{"formula": "ScPt₂Hg", "sg": "P4/mmm", "xc": "vdW-DF3-opt2", "V/N [Å³ per atom]": 17.3}
{"formula": "LaZrN2", "sg": "R-3m", "xc": "rev-vdW-DF2", "V/N [Å³ per atom]": 14.5}
{"formula": "YbHg₂P₂", "sg": "P3̄m1", "xc": "PBEsol", "V/N [Å³ per atom]": 21.3}
{"formula": "RbKHfCl₆", "sg": "I4̄", "xc": "LAK", "V/N [Å³ per atom]": 28.0}
{"formula": "A-type plutonium sesquioxide", "case": "+2.4% uniaxial strain along [11-20]", "experiment": "unstrained Pu2O3 (P-3m1): volume 15.10 Å³/atom (diffraction)", "xc": "MACE-MPA-0 (machine-learned potential)", "V/N [Å³ per atom]": 14.9}
{"formula": "C₆H₁₀Cl₄N₄Pt", "sg": "P1̄", "case": "at 1.5 GPa", "experiment": "C6H10Cl4N4Pt (P-1) at ambient pressure: volume 12.77 Å³/atom (293 K, diffraction)", "xc": "rVV10", "V/N [Å³ per atom]": 11.5}
{"formula": "C₅H₅FBrN", "sg": "P2₁/m", "xc": "rVV10", "V/N [Å³ per atom]": 12.1}
{"formula": "Hf₃Fe₂Ni", "sg": "I4/mmm", "case": "I4/mmm order with 56% unlike pairs", "xc": "PET-OMat-S (machine-learned potential)", "V/N [Å³ per atom]": 15.6}
{"formula": "Heusler Co₂FeGe", "sg": "Fm3̄m", "xc": "r2SCAN", "V/N [Å³ per atom]": 11.6}
{"formula": "Hg4ZnSeTe4", "sg": "I-4m2", "case": "+1% biaxial strain in the (001) plane", "xc": "r2SCAN", "V/N [Å³ per atom]": 33.1}
{"formula": "Ti₂HfIr₂CoAl₂", "sg": "P4̄m2", "xc": "PBEsol", "V/N [Å³ per atom]": 14.6}
{"formula": "Sc2CuAgO4", "sg": "C2/m", "case": "at 1.5 GPa", "xc": "PET-MAD-S 1.6 (machine-learned potential)", "V/N [Å³ per atom]": 13.1}
{"formula": "Ta2V3W", "sg": "R-3m", "xc": "LDA", "V/N [Å³ per atom]": 14.8}
{"formula": "ZrSc₂Ti₃Sn₃", "sg": "Amm2", "xc": "BEEF-vdW", "V/N [Å³ per atom]": 21.3}
{"formula": "LaIrFeB₂", "sg": "I4̄m2", "xc": "r2SCAN", "V/N [Å³ per atom]": 14.8}
{"formula": "Ti₆NbAl₅", "sg": "Cmmm", "case": "+2.4% biaxial strain in the (010) plane", "xc": "PET-OMAD-S (machine-learned potential)", "V/N [Å³ per atom]": 16.5}
{"formula": "Bi₃S₃O₂", "sg": "I4/mmm", "experiment": "volume 20.31 Å³/atom (diffraction)", "xc": "rev-vdW-DF2", "V/N [Å³ per atom]": 20.8}
{"formula": "Zr₆IrBiSb", "sg": "P6̄", "xc": "r2SCAN", "V/N [Å³ per atom]": 22.3}
{"formula": "BaZn₂Si", "sg": "R3m", "xc": "PBEsol", "V/N [Å³ per atom]": 22.9}
{"formula": "TiWNiCu", "sg": "Pm", "xc": "PBEsol", "V/N [Å³ per atom]": 13.4}
{"formula": "TiAgAl3", "sg": "P3m1", "case": "at 20 GPa", "xc": "EAM (force field)", "V/N [Å³ per atom]": 15.7}
{"formula": "YSeCl", "sg": "Pmmn", "xc": "vdW-DF-C09", "V/N [Å³ per atom]": 27.6}
{"formula": "TlInCuCl₂Br₂", "sg": "Cmmm", "xc": "WC", "V/N [Å³ per atom]": 25.7}
{"formula": "Ca2PtO4", "sg": "Cmmm", "xc": "PBEsol", "V/N [Å³ per atom]": 14.3}